{"compound": "tetragonal Cr2LaO8Tl", "space_group": "P4/nnc", "method": "DFT (r2SCAN)", "hole mass (in the ab plane) [m_e]": 4.4, "hole mass (along c) [m_e]": 2.7}
{"compound": "rhombohedral GaHf2V3", "space_group": "R-3m", "method": "DFT (r2SCAN)", "magnetisation [T]": 0.16, "spin polarisation at Fermi level [%]": 1}
{"compound": "tetragonal Ge4IrPd3Y2", "space_group": "P-4m2", "method": "DFT (r2SCAN)", "interband ε2 (0.5 eV)": 42, "interband ε2 (0.75 eV)": 26, "interband ε2 (1 eV)": 26, "interband ε2 (1.25 eV)": 25, "interband ε2 (1.5 eV)": 26, "interband ε2 (2 eV)": 13}
{"compound": "orthorhombic B3NbSc", "space_group": "Cmcm", "method": "DFT (r2SCAN)", "elastic constant (C11) [GPa]": 428, "elastic constant (C12) [GPa]": 110, "elastic constant (C13) [GPa]": 110, "elastic constant (C22) [GPa]": 526, "elastic constant (C23) [GPa]": 69.5, "elastic constant (C33) [GPa]": 541}
{"compound": "orthorhombic CrMo2O8Tl", "space_group": "Pnma", "method": "r²SCAN+U", "mean Bader basin volume (Tl) [Å³]": 29.7, "mean Bader basin volume (Cr) [Å³]": 7.6, "mean Bader basin volume (Mo) [Å³]": 10.8, "mean Bader basin volume (O) [Å³]": 15.6}
{"compound": "monoclinic C12H8Cl2N4Ni", "space_group": "P21/c", "method": "r²SCAN+rVV10", "electron density of states mass [m_e]": 4.6, "effective density of conduction states at 300 K [per cm³]": 2.5e+20, "distance to the next conduction band of its spin [eV]": 0.00, "distance to the conduction bottom of the other spin [eV]": 0.01, "hole mass [m_e]": 12, "hole density of states mass [m_e]": 5.2}
{"compound": "monoclinic As4Ca3Cu2Fe2", "space_group": "P2/c", "method": "DFT (r2SCAN)", "electrons per atom (filled shells, As 4p)": 4.6, "band centre from the Fermi level (filled shells, As 4p) [eV]": -3.18}
{"compound": "tetragonal AsHPaRu", "space_group": "P4/nmm", "method": "DFT (r2SCAN)", "mean Bader charge (Pa) [e]": 1.74, "mean Bader charge (Ru) [e]": -0.43, "mean Bader charge (As) [e]": -0.69, "mean Bader charge (H) [e]": -0.62}
{"compound": "monoclinic Cu4Mg2Sr3", "space_group": "C2/m", "method": "DFT (r2SCAN)", "colour CIELAB (L*)": 87, "colour CIELAB (a*)": -2, "colour CIELAB (b*)": 8, "colour CIELAB (C*)": 8}
{"compound": "monoclinic GaO8V3", "space_group": "Cm", "method": "r²SCAN+U", "electron mass (at 7° from c) [m_e]": 3.8, "electron mass (at 7° from the normal to the bc plane) [m_e]": 5.0, "electron mass (along b) [m_e]": 5.8}
{"compound": "tetragonal As2CaNi2", "space_group": "I4/mmm", "method": "DFT (r2SCAN)", "plasma frequency [eV]": 4.85, "rms Fermi velocity [×10⁵ m/s]": 5.71, "resistivity times mean free path [×10⁻¹⁶ Ω m²]": 12.2, "lowest plasma frequency [eV]": 4.34, "highest plasma frequency [eV]": 5.75, "resistivity times mean free path along best axis [×10⁻¹⁶ Ω m²]": 9.53, "measured": "plasma energy 4.34 eV (single crystal, in the basal plane, 300 K, ab-plane reflectance)"}
{"compound": "triclinic AgF12Os2", "space_group": "P-1", "method": "r²SCAN+rVV10", "energy of formation [eV/atom]": -1.9}
{"compound": "Sr2PbSe3", "space_group": "Immm", "method": "r²SCAN+rVV10 shifted to the HSE06 gap", "theoretical onset above band gap [eV]": 0.05, "onset of direct absorption at 10 per μm [eV]": 2.66, "direct absorption at 589 nm [per μm]": 0.00, "efficiency of an ideal solar cell 0.5 μm thick by direct absorption [%]": 10.1}
{"compound": "tetragonal Ga2PdZr2", "space_group": "P4/mbm", "method": "DFT (r2SCAN)", "bulk modulus [GPa]": 136}
{"compound": "monoclinic Al6F21NaRb2", "space_group": "C2", "method": "DFT (r2SCAN)", "density [g/cm³]": 3.20}
{"compound": "FrIF2", "space_group": "R-3m", "method": "hybrid DFT (HSE06)", "theoretical least direct gap [eV]": 3.97, "theoretical band gap with spin-orbit coupling [eV]": 3.64, "theoretical least direct gap with spin-orbit coupling [eV]": 3.67}
{"compound": "hexagonal IrMo4Zr9", "space_group": "P63/mmc", "method": "DFT (r2SCAN)", "resistivity times mean free path along worst axis [×10⁻¹⁶ Ω m²]": 24.7}
{"compound": "tetragonal IrLaMnSi2", "space_group": "I-4m2", "method": "DFT (r2SCAN)", "states at the Fermi level per eV per atom of its element (La 5d)": 0.37, "states at the Fermi level per eV per atom of its element (La 4f)": 0.060, "states at the Fermi level per eV per atom of its element (Mn 3d)": 0.43, "states at the Fermi level per eV per atom of its element (Ir 5d)": 0.37, "states at the Fermi level per eV per atom of its element (Si 3p)": 0.18}
{"compound": "monoclinic AuO4V", "space_group": "Cc", "method": "r²SCAN+rVV10", "elastic constant (C11) [GPa]": 200, "elastic constant (C12) [GPa]": 14.2, "elastic constant (C13) [GPa]": 24.3, "elastic constant (C22) [GPa]": 28.3, "elastic constant (C23) [GPa]": 18.9, "elastic constant (C33) [GPa]": 24.8}
{"compound": "triclinic CoLi2O8W2", "space_group": "P-1", "method": "r²SCAN+U", "mean Bader charge (Li) [e]": 0.91, "mean Bader charge (Co) [e]": 1.49, "mean Bader charge (W) [e]": 3.15, "mean Bader charge (O) [e]": -1.20}
{"compound": "Er5CoSb2", "space_group": "Pnma", "method": "r²SCAN+rVV10", "mean Bader basin volume (Er) [Å³]": 19.2, "mean Bader basin volume (Co) [Å³]": 28.9, "mean Bader basin volume (Sb) [Å³]": 37.6}
{"compound": "LiLaAmSbO6", "space_group": "P-1", "method": "DFT (r2SCAN)", "electron density of states mass [m_e]": 3.6, "effective density of conduction states at 300 K [per cm³]": 1.7e+20, "distance to the next conduction band of its spin [eV]": 0.05, "distance to the conduction bottom of the other spin [eV]": 2.41, "hole mass [m_e]": 19, "hole density of states mass [m_e]": 12}
{"compound": "monoclinic BKSe3", "space_group": "Cc", "method": "r²SCAN+rVV10", "volume [Å³/atom]": 25}
{"compound": "tetragonal Au2Pd6Sn", "space_group": "P42/mnm", "method": "DFT (r2SCAN)", "theoretical band gap with spin-orbit coupling [eV]": 0.00}